A neutral B interstitial in Ta2Se (space group P4/nmm) (24-atom cell) was studied in DFT-LDA, where its density of electronic states g(E) within roughly 0.4 eV on either side of the Fermi level equals 0.564 states/eV per atom.
The (11-20) facet of ordered Sn$_{0.25}$Si$_{0.25}$Ge$_{0.5}$ (space group R3m) (8.4 Å thick hydrogen-passivated film) was studied in DFT-LDA, where its computed E$_{g}$^dir equals 1.192 eV.
ordered Ga$_{0.25}$Al$_{0.75}$N (space group C222) (-2.4% biaxial strain in the (110) plane ({100} of the parent cubic lattice)) was studied in DFT (PBEsol), where its a equals 4.306 Å, its b-axis lattice constant equals 4.521 Å and its c equals 8.584 Å.
Within PBE+D3(BJ), a 2D sheet of PtS$_{2}$ (platinum disulphide) (space group P-3m1) (4-layer-thick film) is found to have a conduction-band effective mass of 0.36 m_0.
MnB$_{2}$ (manganese diboride) (space group P6/mmm) was studied in DFT (PBEsol), where its density of electronic states g(E) within roughly 0.4 eV on either side of the Fermi level equals 0.270 states/eV per atom and its largest on-site spin moment equals 2.177 μB. When it is measured, the ordered moment is 2.6 μB (powder, for Mn, neutron diffraction).
The (11-20) facet of La$_{2}$O$_{2}$Se (lanthanum oxyselenide) (space group P-3m1) (t$_{film}$ = 4.0 Å) was studied in PBE+D3(BJ), where its E$_{vac}$ − E$_{CBM}$ equals 1.91 eV.
A 2D sheet of InBr (indium monobromide) (space group Cmcm) (2-layer-thick film) was studied in DFT-LDA, where its hole effective mass (harmonic mean over directions) equals 0.167 m_0.
Within DFT (PBEsol), InTaO$_{4}$ (indium orthotantalate) (space group Cmc2$_{1}$) is found to have a ΔH$_{f}$ of -2.27 eV atom⁻¹.
The (11-20) facet of ordered In$_{0.5}$Ga$_{0.25}$Al$_{0.25}$P (space group P3m1) (t$_{film}$ = 4.0 Å) was studied in DFT (PBE), where its E$_{vac}$ − E$_{VBM}$ equals 5.73 eV.
GeHf$_{3}$Sn$_{2}$N$_{8}$ (space group Pm) was studied in DFT (PBE) (remark: doubtful), where its ΔH$_{f}$ equals -0.57 eV atom⁻¹.
The (001) facet of ordered Zr$_{0.5}$Ti$_{0.5}$O$_{2}$ (space group P2/c) (t$_{film}$ = 7.7 Å) was studied in HSEsol, where its computed E$_{g}$^dir equals 3.986 eV. In the lab, bulk Zr0.5Ti0.5O2 (alloy, Pbcn) shows a band gap of 3.65 eV (diffuse reflectance at room temperature).
The (010) surface of AuSe (space group C2/m) (7.5 Å film) was studied in DFT (PBE), where its work function Φ equals 4.89 eV.
Within r2SCAN+D4, the (010) surface of Ga2AlAs3 (space group Imm2) (6.0 Å film) is found to have an E$_{vac}$ − E$_{VBM}$ of 5.50 eV.
A 2D sheet of WSSe (space group Imm2) (2-layer-thick film) was studied in PET-OMAD-S+D3(BJ) (machine-learned potential), where its cleaving energy equals 0.93 J/m2.
CoMnNa$_{2}$As$_{2}$ (space group P-4m2) was studied in DFT (PBEsol) (remark: doubtful), where its largest on-site spin moment equals 2.236 μB.
ordered Zr$_{0.5}$Ti$_{0.5}$Si$_{2}$ (space group C2/m) was studied in PET-OMat-S (machine-learned potential), where its volume per atom equals 15.7 A^3/atom.
Within revPBE+D3, I on the Se site in a sheet of GeSSe (1-in-12 replacement) (remark: doubtful) is found to have a substitution energy of -0.96 eV.
Within SevenNet-0 (machine-learned potential), Mg$_{3}$Cs$_{3}$Br$_{7}$Cl$_{2}$ (space group C2/m) is found to have a volume per atom of 33.1 A^3/atom.
Within PBE0@PBE, PbSnO2 (space group P4/nmm) is found to have a computed band gap of 1.80 eV.
A 2D sheet of Sb$_{2}$Se$_{3}$ (diantimony triselenide) was studied in HSE03, where its E$_{vac}$ − E$_{CBM}$ equals 4.61 eV.
Bi on the Ge site (site 2 of 2) in ordered Hf$_{0.5}$Zr$_{0.5}$GeO$_{4}$ (space group I-4) (1-in-4 replacement) was studied in DFT (PBE), where its a equals 5.024 Å, its c equals 10.72 Å, its mean distance between the dopant and its 4 nearest neighbours equals 2.123 Å and its ΔV/V (per-atom volumes) equals 5.806 %.
Within revPBE, the (11-20) facet of ordered Ga$_{0.6}$Al$_{0.4}$P (space group R3m) (t$_{film}$ = 7.8 Å) (remark: doubtful: it includes the strain energy of another functional's geometry) is found to have a surface formation energy of 0.75 J/m2.
Within DFT-LDA, C on the Ge site (site 4 of 5) in ordered Sn$_{0.2}$Si$_{0.3}$Ge$_{0.5}$ (space group R3m) (20% C doping) is found to have a computed E$_{LUMO}$ − E$_{HOMO}$ of 0.000 eV.
The (10-10) facet of InSc$_{2}$N$_{3}$ (space group P-3m1) (t$_{film}$ = 8.4 Å) was studied in HSE06 hybrid DFT, where its E$_{vac}$ − E$_{VBM}$ equals 3.99 eV.
The (100) facet of NiCoGeSi (space group P2$_{1}$) (t$_{film}$ = 13.7 Å) was studied in DFT (PBE), where its surface formation energy equals 0.85 J/m2.
A neutral W antisite on the S site (site 2 of 3) in WTaS$_{3}$Te (space group P3m1) (24-site supercell, all Δμ = 0 relative to the elemental phases) was studied in optB88-vdW, where its formation enthalpy equals 4.54 eV.
Within WC, the (110) surface of CoNi3B2 (space group Fmm2) (3.6 Å film) (remark: doubtful: it includes the strain energy of another functional's geometry) is found to have a surface formation energy of 2.94 J/m2.
Within PBE+D3(BJ), a sheet of W2MoS6 (space group Cm) (1 layer) is found to have a ⟨d$_{NN}$⟩ of 2.406 Å, a thickness d from the bottommost to the topmost atom of 3.149 Å, an a of 3.158 Å and a b-axis lattice constant of 16.41 Å.
Within DFT (PBE), ordered Ge$_{0.5}$Si$_{0.5}$O$_{2}$ (space group I-4) is found to have a computed maximum gap around the Fermi energy of 4.489 eV and a computed E$_{LUMO}$ − E$_{HOMO}$ of 4.489 eV.
Within SCAN, the neutral H interstitial in L10 ZnPd (32-atom host supercell, Zn-rich regime) (remark: doubtful: it includes the strain energy of another functional's geometry) is found to have a formation enthalpy of 0.87 eV.
Within r2SCAN meta-GGA, Zr2VW3Si3 (space group Amm2) is found to have a computed band gap of 0.00 eV.
AgCaP (space group P-62m) was studied in DFT (PBEsol), where its ΔH$_{f}$ equals -0.81 eV atom⁻¹.